{"formula": "W2Mo2Se5Te3", "sg": "Pm", "case": "neutral Se_Te defect (site 1 of 3), calculated in a cell of 24 atoms", "xc": "HSE", "calculated largest spacing between adjacent energy levels near the Fermi level [eV]": 1.291, "calculated gap between the highest occupied and lowest unoccupied levels [eV]": 1.291}
{"formula": "ZnPo", "sg": "F-43m", "case": "Au_Zn defect, sublattice concentration 1/16", "xc": "HSE", "calculated largest spacing between adjacent energy levels near the Fermi level [eV]": 0.204, "calculated gap between the highest occupied and lowest unoccupied levels [eV]": 0.000}
{"formula": "Cs2TlRhCl6", "sg": "Fm-3m", "xc": "HSE", "calculated largest spacing between adjacent energy levels near the Fermi level [eV]": 3.289, "calculated gap between the highest occupied and lowest unoccupied levels [eV]": 3.289}
{"formula": "SrSiO3", "sg": "Pm-3m", "case": "Cu substituting for Si, 1 in 8", "xc": "HSE", "remark": "doubtful: the moment doesn't fit the electron count, so bands are partly filled on this k-mesh", "calculated largest spacing between adjacent energy levels near the Fermi level [eV]": 3.994, "calculated gap between the highest occupied and lowest unoccupied levels [eV]": 0.000, "total magnetization of the cell [Bohr magnetons]": 2.5, "maximum local spin moment [Bohr magnetons]": 1.089}
{"formula": "ordered Sn0.1875Si0.8125", "sg": "Cm", "xc": "r²SCAN", "calculated largest spacing between adjacent energy levels near the Fermi level [eV]": 0.355, "calculated gap between the highest occupied and lowest unoccupied levels [eV]": 0.355}
{"formula": "Ag2SnSiTe4", "sg": "Fmm2", "case": "neutral V_Ag defect, calculated in a cell of 32 atoms", "xc": "HSE", "calculated largest spacing between adjacent energy levels near the Fermi level [eV]": 0.662, "calculated gap between the highest occupied and lowest unoccupied levels [eV]": 0.000}
{"formula": "chalcopyrite CdGeAs2", "sg": "I-42d", "case": "W substituting for Ge, 1 in 8", "xc": "HSE", "calculated largest spacing between adjacent energy levels near the Fermi level [eV]": 0.230, "calculated gap between the highest occupied and lowest unoccupied levels [eV]": 0.230, "total magnetization of the cell [Bohr magnetons]": 2, "maximum local spin moment [Bohr magnetons]": 1.336, "measured": "undoped CdGeAs2 (I-42d): band gap 0.57 eV"}
{"formula": "InGaAl4P6", "sg": "P3m1", "case": "neutral Al vacancy (site 2 of 4), 36-atom cell", "xc": "r2SCAN+D4", "calculated largest spacing between adjacent energy levels near the Fermi level [eV]": 0.956, "calculated gap between the highest occupied and lowest unoccupied levels [eV]": 0.000}